Computed values

At the HSE06 level, MgHg2Hf3Ti3Ag3 (Cmm2) shows a calculated band gap of 0.00 eV.
At the vdW-DF2 level, neutral aluminum on the silver site in tetragonal Ag-Cu-Al compound AgCu₂Al₂ (P4/mbm) (40-atom cell, μ_i = μ_i(pure element)) (remark: doubtful: it includes the strain energy of another functional's geometry) shows a defect formation energy of 0.21 eV.
At the r2SCAN level, the (100) surface of CaNiCN (P4/nmm) (6.8 Å film) shows a surface energy of 1.53 J/m2.
According to r2SCAN, the monoclinic Zr₈N₃O₂ (110) surface (C2/m) (slab thickness = 5.5 Å) has a density of states within about 0.2 eV of the Fermi level of 0.750 states/eV per atom.
In the lab, ZnP2 (P41212) shows a refractive index of 3.28 (single crystal, at 632.8 nm, in the basal plane, 293 K). At the HSE06 level, ZnP2 (Pna21) shows an onset of strong absorption (10 per μm) of 3.048 eV, a reflectance at 589 nm of 27.33 %, a refractive index at 589 nm of 3.191, an extinction coefficient at 589 nm of 0.000, a refractive index at 193 nm of 2.537 and an extinction coefficient at 193 nm of 2.654.
Experimentally, PtSn2 (Fm-3m) has a volume of 22.19 Å³/atom (diffraction). At the PET-OMat-S (machine-learned potential) level, monoclinic Pt-Sn compound PtSn₂ (P2₁/c) shows a volume of 23.8 Å³/atom.
At the LDA level, indium substituting for tin (next to 3 S) in rhombohedral Sn₂SSe (R3m) (1 in every 14 substituted) shows a calculated gap between filled and empty levels of 0.000 eV.
At the HSE06 level, gold substituting for palladium (site 1 of 2) in D022 InPd₃ (1 in every 24 substituted) shows a density of states within about 0.4 eV of the Fermi level of 0.268 states/eV per atom.
According to HSE06, Sr2YSbO6 (P21/c) has a volume of 14.0 Å³/atom.
At the LDA level, aluminum substituting for silicon (site 2 of 3) in rhombohedral Si₇CGe₆ (R3) (1 in every 14 substituted) shows a calculated widest gap near the Fermi level of 0.436 eV and a calculated gap between filled and empty levels of 0.000 eV.
At the vdW-DF-C09 level, a (010) film of TlCdSb (about 10 Å thick, with Na for the outermost Tl) shows an electron affinity of 3.22 eV.
At the r2SCAN level, tetragonal TiGeO₄ (I4̄m2) shows a volume of 11.0 Å³/atom.